Simulation summary

formula, symmetry, system, expt., functional, remark, result
Sc2InAlN4, Pmmm, +0.75% biaxial strain in the (001) plane, -, DFT (PBE), -, a 3.153 Å; cell length b 4.546 Å; cell length c 6.313 Å; density ρ 5.280 g/cm3; mean NN distance 2.179 Å; minimum first-shell distance around N 2.102 Å
orthorhombic FeCo, Cmmm, +2.25% [001] uniaxial strain, unstrained FeCo (phase not stated): density 8031 kg/m³, DFT (PBEsol), -, a 2.750 Å; cell length b 4.002 Å; cell length c 4.046 Å; density ρ 8.560 g/cm3; mean NN distance 2.428 Å; minimum first-shell distance around Fe 2.428 Å
LaPd2Si2, I4/mmm, -, "a = 4.284, c = 9.862 Å (ThCr2Si2-type tetragonal, powder X-ray diffraction)", DFT (PBE), -, a 4.304 Å; cell length c 9.973 Å; density ρ 7.332 g/cm3; mean NN distance 2.622 Å; minimum first-shell distance around Si 2.411 Å; longest Si bond length in the first coordination shell 2.508 Å
trigonal GaInNSb, P3m1, +1% biaxial strain parallel to (0001), -, DFT (PBEsol), -, a 3.909 Å; cell length c 6.558 Å; density ρ 6.128 g/cm3; mean NN distance 2.189 Å; minimum first-shell distance around N 1.933 Å; longest N bond length in the first coordination shell 1.933 Å
hexagonal TiHfSbP, P6_3mc, -, -, DFT (PBE), -, a 3.728 Å; cell length c 12.92 Å; density ρ 8.096 g/cm3; mean NN distance 2.585 Å
rhombohedral MnAg3F6, R-3, -, -, PBE+U, -, a 9.905 Å; cell length c 11.21 Å
rhombohedral ordered Hf0.6Zr0.4N, R-3m, -, -, DFT (PBE), -, a 3.230 Å; cell length c 39.55 Å; density ρ 10.99 g/cm3; mean NN distance 2.271 Å; minimum first-shell distance around N 2.255 Å; longest N bond length in the first coordination shell 2.320 Å
Li2Cu2NCl, Immm, +1% biaxial strain in the (010) plane, -, DFT (PBEsol), -, a 4.025 Å; cell length b 8.311 Å; cell length c 11.54 Å; density ρ 3.278 g/cm3; mean NN distance 1.937 Å; minimum first-shell distance around Li 1.993 Å
trigonal GaInSc2O6, P-3m1, +0.75% [0001] uniaxial strain, -, DFT (PBE), -, a 3.398 Å; cell length c 12.69 Å; density ρ 4.850 g/cm3; mean NN distance 2.091 Å; minimum first-shell distance around In 2.243 Å; longest In bond length in the first coordination shell 2.243 Å
orthorhombic MoWV2S8, Pmm2, +3% biaxial strain parallel to (010), -, PBE+D3(BJ), -, a 3.238 Å; cell length b 11.63 Å; cell length c 5.615 Å; density ρ 5.010 g/cm3; mean NN distance 2.376 Å; minimum first-shell distance around Mo 2.404 Å
WSiC2, P63mc, -, -, DFT (PBE), -, a 3.109 Å; cell length c 11.26 Å; density ρ 8.308 g/cm3; mean NN distance 1.941 Å; minimum first-shell distance around W 2.035 Å; longest W bond length in the first coordination shell 2.138 Å
orthorhombic IrWO4, Pmmm, -, -, DFT (PBE), -, a 3.025 Å; cell length b 6.689 Å; cell length c 6.724 Å; density ρ 10.74 g/cm3; mean NN distance 1.986 Å
cubic MoZnSr2O6, -, -, -, DFT (LDA), -, a 7.798 Å; density ρ 6.060 g/cm3; mean NN distance 2.072 Å; minimum first-shell distance around O 1.884 Å; longest O bond length in the first coordination shell 2.015 Å
trigonal Te2SeO9, P-3m1, -, -, DFT (PBE), doubtful, a 5.361 Å; cell length c 6.568 Å; mean NN distance 1.868 Å
tetragonal TiSrO3, P4mm, -, TiSrO3 (Pm-3m): density 5.12 g/cm³ (293 K), DFT (PBEsol), -, a 3.894 Å; cell length c 3.905 Å; density ρ 5.146 g/cm3; mean NN distance 2.080 Å; minimum first-shell distance around Ti 1.894 Å; longest Ti bond length in the first coordination shell 2.011 Å
trigonal MoTi2HfN4, P3m1, at 6 gigapascals, -, DFT (PBE), -, a 2.952 Å; cell length c 10.66 Å; density ρ 8.793 g/cm3; mean NN distance 2.137 Å; minimum first-shell distance around N 2.101 Å; longest N bond length in the first coordination shell 2.279 Å
VSeTe, -, sheet, -, DFT (PBEsol), -, a 3.404 Å; mean NN distance 2.540 Å; thickness t measured between outermost atomic centres 3.325 Å
monoclinic ordered Ge0.5Si0.5O2, C2, +0.75% biaxial strain parallel to (001), -, DFT (PBE), -, a 5.082 Å; cell length b 9.062 Å; cell length c 8.520 Å; density ρ 2.789 g/cm3; mean NN distance 1.658 Å; minimum first-shell distance around O 1.617 Å
monoclinic ordered Ge0.75Si0.25, P2_1/m, -, -, DFT (r2SCAN), -, a 6.530 Å; cell length b 3.950 Å; cell length c 6.842 Å; density ρ 4.630 g/cm3; mean NN distance 2.412 Å; interaxial angle β in the conventional cell 90.02 degrees
orthorhombic Cu3Co3La2, Pmmm, +1.2% biaxial strain parallel to (001), -, DFT (LDA), -, a 3.658 Å; cell length b 3.912 Å; cell length c 8.197 Å; density ρ 9.135 g/cm3; mean NN distance 2.665 Å; minimum first-shell distance around Co 2.647 Å
YAgOTe, R3m, -, -, DFT (PBEsol), -, a 3.893 Å; cell length c 18.38 Å; density ρ 7.029 g/cm3; mean NN distance 2.511 Å
orthorhombic SiC, Pmm2, -, "SiC (6H, P63mc): density 3.21 g/cm³ (calculated from cell, X-ray)", rev-vdW-DF2, -, a 2.935 Å; cell length b 6.537 Å; cell length c 5.662 Å; density ρ 2.451 g/cm3; mean NN distance 1.725 Å; minimum pair distance r_min around Si sites 1.769 Å
orthorhombic VNbTi2O8, Pmmm, -1% biaxial strain parallel to (100), -, DFT (PBEsol), -, a 2.970 Å; cell length b 6.467 Å; cell length c 6.530 Å; density ρ 4.866 g/cm3; mean NN distance 1.958 Å; minimum first-shell distance around O 1.952 Å
SrFeNO2, P4/mmm, -, -, DFT (PBE), -, a 3.996 Å; cell length c 3.593 Å; density ρ 5.483 g/cm3; mean NN distance 2.055 Å; minimum first-shell distance around N 1.796 Å; longest N bond length in the first coordination shell 1.796 Å